DFT results

AlZnLiAs2 (Fdd2) | r2SCANh | volume: 19.4 Å³/atom
CrBiO4 (I4_1/a), bands: r2scan | constrained RPA (on r2SCAN's bands without spin) | repulsion U in the frontier d bands by constrained RPA: 2.5 eV | Hund's coupling J in the frontier d bands by constrained RPA: 0.34 eV | ratio U/W of the frontier d bands by constrained RPA: 1.94 | ratio of the cost of moving an electron between two ions to its orbitals' spread by hopping: 1.69
manganese diselenide (Pnnm), double counting: following, kelvin: 600 | PBEsol+DMFT at 600 K, paramagnetic | gap of the paramagnet by DMFT: 0.9 eV | paramagnet's largest lasting local moment along one axis by DMFT: 4.7 μB | largest instantaneous local moment along one axis by DMFT: 4.76 μB
NiSr3BaO5 (R3m) | r2SCAN+U | volume: 15.9 Å³/atom
Mg2Al4Si5O18 (Cccm) | DFT (r2SCAN) | net moment: 0.00 μB/atom
Al4Sc2LuGd (P4/mmm) | DFT (r2SCAN) | density: 5.28 g/cm³ | energy above competing phases: 30 meV/atom | cohesive energy: 4.28 eV/atom | states at Fermi level: 0.38 per eV per atom
Sn3Ba5 (I4/mcm) | DFT (r2SCAN) | volume: 44.1 Å³/atom; vs measured: volume 42.66 Å³/atom (diffraction)
MnBa3SbF5 (P4/nmm) | r2SCAN+U | density: 5.17 g/cm³ | energy above competing phases: -61 meV/atom
Fe5Li9O14 (C2/m) | r2SCAN+U | density: 3.88 g/cm³ | energy above competing phases: 17 meV/atom
MnCrS2 (C2/m) | DFT (r2SCAN) | density: 4.15 g/cm³ | energy above competing phases: 59 meV/atom | cohesive energy: 4.12 eV/atom
InCo3Hf2 (R-3m) | the learned potential PET-OMATPES, at its own relaxed structure and not DFT's | volume, as a learned potential alone relaxes it: 15.71 Å³ per atom | formation energy, as a learned potential alone relaxes it: -0.109 eV per atom | energy above rivals, as a learned potential alone relaxes it: 228 meV per atom
Ir5FeMg2B2 (P4/mbm) | DFT (r2SCAN) | density: 14.07 g/cm³ | energy above competing phases: -52 meV/atom | cohesive energy: 6.10 eV/atom | states at Fermi level: 0.27 per eV per atom
CuNi3 (P4/nmm) | DFT (r2SCAN) | calculated band gap: 0.00 eV
CoCsBr3 (P6_3/mmc) | DFT-PBE | net moment: 0.00 μB/atom
β-silver telluride | r2SCAN+rVV10 | density: 8.24 g/cm³ | energy above competing phases: 34 meV/atom | cohesive energy: 3.00 eV/atom | states at Fermi level: 0.00 per eV per atom; vs measured: density 8.41 g/cm³ (α, monoclinic), cohesive energy 2.82 eV per atom (heats of formation)
CsPdF3 (P63/mmc) | DFT (r2SCAN) | net moment: 0.13 μB/atom
Lu2ZrSO8 (I-4) | the learned potential PET-MAD, at its own relaxed structure and not DFT's | volume in a learned potential, at its own relaxed structure: 11.56 Å³ per atom | formation energy in a learned potential, at its own relaxed structures: -3.052 eV per atom | energy above rivals in a learned potential, at its own relaxed structures: 66 meV per atom
Rb2NaCuF6 (Fm-3m) | DFT (r2SCAN) | net moment: 0.00 μB/atom
In3Au2PtSc3 (P-62m), spin-restricted | DFT (r2SCAN) | shear modulus: 49 GPa | Young's modulus: 129 GPa
potassium dititanate (C2/m) | DFT (r2SCAN) | density: 3.01 g/cm³ | energy above competing phases: 0 meV/atom | cohesive energy: 5.72 eV/atom
BeNi12La (Fm-3c) | r2SCAN+rVV10 | energy of formation: -0.13 eV/atom
Lu2NbO5(OH) (P1) | DFT (r2SCAN) | volume: 12.1 Å³/atom
TaMn2O3F3 (P2_1) | r2SCAN+U | energy of formation: -2.92 eV/atom
HgCr2O4 (Fd-3m) | DFT-PBE | energy of formation: -1.47 eV/atom
LiZn4As3 (R-3m) | DFT (r2SCAN) | density: 5.38 g/cm³ | energy above competing phases: 29 meV/atom | cohesive energy: 2.35 eV/atom
Ag5O9S2 (Imm2) | DFT (r2SCAN) | energy of formation: -0.81 eV/atom
CuCr5S8 (I-4m2) | DFT (r2SCAN) | volume: 17.6 Å³/atom
MgEuCs4Te4 (I222) | DFT-PBE | volume: 49.8 Å³/atom
Na(HF)2F·H2O (Cc) | DD-r2SCANH | excess of the least direct gap over the band gap by DD-r2SCANH: 0.00 eV
Ir2YB2C (I4/mmm) | DFT (r2SCAN) | density: 11.22 g/cm³ | energy above competing phases: 61 meV/atom | cohesive energy: 7.03 eV/atom | states at Fermi level: 0.31 per eV per atom
MnCrB (Ima2) | DFT-PBE | net moment: 0.00 μB/atom
Pa2MgBa3O9 (Cm) | TASK | calculated excess of the least direct gap over the band gap in TASK: 0.08 eV